We ran r2SCAN+rVV10 on cubic Ir3Nb (space group Pm-3m, No. 221) and found that its V/N is 15 Å³/atom. Experiment gives Ir3Nb (Pm-3m) a volume of 14.72 Å³/atom (diffraction).
We ran PBEsol on Rh7Pt (space group Fm-3m) and found that its density of states N(E) averaged over approximately EF ± 0.4 eV is 1.383 states/eV per atom.
When tetragonal Cu2LuSi2 (space group I4/mmm, No. 139) is calculated with r2SCAN+SOC, the V/N is 15 Å³/atom.
When a two-dimensional (2D) nanosheet of rhombohedral MgI2 (magnesium diiodide) (space group R-3m, No. 166) (2 ML) is calculated with HSE06+D3, the valence band maximum below the vacuum level is 7.1 eV.